First-principles data

Co1 P3 (Im-3, no. 204)
functional: HSE06
V/N: 14.0 Å³/atom
lab value: volume = 14.33 Å³/atom (diffraction)

CrB-type ScSi
functional: SCAN
unit cell dimension a: 3.987 Å
cell length b: 9.879 Å
c: 3.651 Å
lab value: a = 3.988, b = 9.882, c = 3.659 Å (powder, experimental cell quoted from ICSD 42946, on the paper's own axes)

c-BP
functional: SCAN
modulus of elasticity in shear (isotropic): 178 GPa
isotropic Young's modulus: 399 GPa
isotropic Poisson's ratio: 0.120
elastic tensor component C11: 371 GPa
elastic tensor component C12: 77.4 GPa
elastic tensor component C13: 77.4 GPa
lab value: shear modulus = 136 GPa, Young's modulus = 324 GPa, Poisson's ratio = 0.19, C11 = 315 GPa (zincblende), C12 = 100 GPa (293 K)

H2 O4 P1 Rb1 (I-42d, no. 122)
functional: HSE06
theoretical minimum direct band gap: 7.20 eV

marcasite-type OsSb2
functional: PBE
E_f: 0.01 eV/atom
lab value: formation enthalpy = -22.2 kJ/mol (powder, high-temperature direct synthesis calorimetry)

antifluorite Na2Te, r2SCAN+rVV10 optimized structure
functional: DD-RSH-CAM with spin-orbit coupling
theoretical bandgap: 3.67 eV

Ba3Bi2TeO9 (P-3c1)
functional: HSE06
E_f: -1.92 eV/atom

ZrSeS (P3m1), on the r2SCAN+rVV10 structure
functional: r2SCANh
theoretical minimum direct band gap: 2.09 eV